Calculations on the beryllium zinc telluride BeZn₂Te₃ (Cmc2₁, #36) with B1WC yield a theoretical smallest direct gap of 2.709 eV.
Calculations on silicon phosphide (R3̄m, #166) with HSE06+D3(BJ) yield a theoretical smallest direct gap of 2.645 eV. Experiment gives SiP (Cmc21) a band gap of 1.71 eV.
Calculations on calcium tin oxide (R3̄, #148) with r2SCAN meta-GGA yield a theoretical smallest direct gap of 4.101 eV.
Calculations on MgCd2Se3 (P63mc) with OFR2 yield a theoretical smallest direct gap of 1.294 eV.
With AM05, we obtain for LiInSnTe₃Se (P1, #1) a theoretical smallest direct gap of 1.121 eV.
With HSE06 hybrid DFT, we obtain for RbNaMgO2 (C2/c) (-1.5% biaxial strain in the (001) plane) a theoretical smallest direct gap of 4.316 eV, an energy relative to the unstrained cell of 2.375 meV/atom and a mean in-plane stress, positive in tension of -1.522 GPa.
With rVV10, we obtain for TaGaSeCl4 (C2) (-1% uniaxial strain along [100]) a theoretical smallest direct gap of 1.904 eV.
Calculations on Mg6ZnO7 (I4/mmm) (+0.8% biaxial strain in the (110) plane) with HSE06 hybrid DFT yield a theoretical smallest direct gap of 5.441 eV.
Calculations on NaK₂OCl (P4/mbm, #127) with HSE06 hybrid DFT yield a theoretical smallest direct gap of 2.702 eV.
Calculations on intermetallic CaMg₂Bi₂ (P3̄m1, #164) (+1.5% biaxial strain in the (0001) plane) with DFT-LDA yield a theoretical smallest direct gap of 0.452 eV.
Calculations on the rubidium magnesium antimonide RbMgSb (P4/nmm, #129) (at 1.5 GPa) with WC yield a theoretical smallest direct gap of 1.182 eV.
With rMS-RPBEl, we obtain for the silver copper aluminum oxide AgCuAl₂O₄ (P6̄m2, #187) (+0.5% biaxial strain in the (0001) plane) a theoretical smallest direct gap of 2.152 eV.
Calculations on TiSi₅C₆ (P3m1, #156) with rSCAN yield a theoretical smallest direct gap of 1.445 eV.
Calculations on Li3AgCl4 (R3m) (+1% biaxial strain in the (0001) plane) with evGW@r2SCAN yield a theoretical smallest direct gap of 5.990 eV.
With HISS, we obtain for ordered Ge₀.₂₅Si₀.₇₅C (P4̄m2, #115) (+3% uniaxial strain along [001]) a theoretical smallest direct gap of 2.956 eV.
Calculations on GeS2 (P3121) (-0.75% biaxial strain in the (0001) plane) with PBEsol+SOC yield a theoretical smallest direct gap of 1.983 eV.